Calculated properties

crystal & symmetry & theory & mean atomic volume [Å³ per atom] & lab value \\
\hline
hexagonal Mo2Ni3Ge & P6_3/mmc, No. 194 & GGA-PBEsol & 12 & - \\
spinel MnRh2O4 & - & r2SCAN+U & 11 & - \\
triclinic copper metavanadate & - & r2SCAN+rVV10 & 11 & - \\
tetragonal KAgSe & P4/nmm, No. 129 & r2SCAN+rVV10 & 25 & volume 25.84 Å³/atom (diffraction) \\